First-principles data

1. Hf3Se2S3Te, sheet: r2SCAN (remark: doubtful) EA 4.9 eV
2. ordered GeS0.5Te0.5(010) slab (Cm), slab thickness = 4.0 Å: HSE06@PBE EA 3.7 eV
3. sinoite (N2OSi2), (110) surface, slab thickness = 18.9 Å: SCAN EA 2.7 eV
4. CdI2-type PtSe2, ultrathin sheet, number of layers: 1: LDA EA 4.5 eV
5. Al3GaIn2Se3Te3, ultrathin sheet: LDA (remark: doubtful) EA 3.8 eV
6. ordered In0.5Ga0.5S(100) slab (Pmn2_1), slab thickness = 3.8 Å: r2SCAN EA 4.0 eV
7. MoS6TiW (Cm), ultrathin sheet, 2-layer: PBE+D3(BJ) (remark: doubtful) EA 5.8 eV
8. LiN3Si2(110) slab (Cmc2_1), slab thickness = 9.2 Å: r2SCAN EA 1.5 eV
9. MgN2Si(11-20) slab (P3m1), slab thickness = 4.7 Å: HSE06@PBE EA 3.3 eV
10. CdZnSeTe (R3m), (11-20) surface, 19.7 Å film: r2SCAN EA 4.2 eV
11. HfZrO4 (P21), (100) surface, 15.1 Å film: PBEsol EA 3.8 eV
12. CdSe, (10-10) film, about 15 Å thick, with Te for the outermost Se: RPBE EA 4.2 eV
13. ordered Cd0.5Zn0.5Se(11-20) slab (P3m1), slab thickness = 8.4 Å: PBE+D3(BJ) EA 4.1 eV
14. S2W (P6_3/mmc), ultrathin sheet, number of layers: 1: r2SCAN EA 3.8 eV; vs measured: S2W (R3m): electron affinity = 3.62 eV (film, 1 layer, inverse photoemission with UPS)
15. perovskite GeMgO3(001) slab, slab thickness = 5.0 Å: PBEsol EA 3.9 eV
16. O4ScTa(100) slab (I-4m2), slab thickness = 3.9 Å: r2SCAN EA 3.0 eV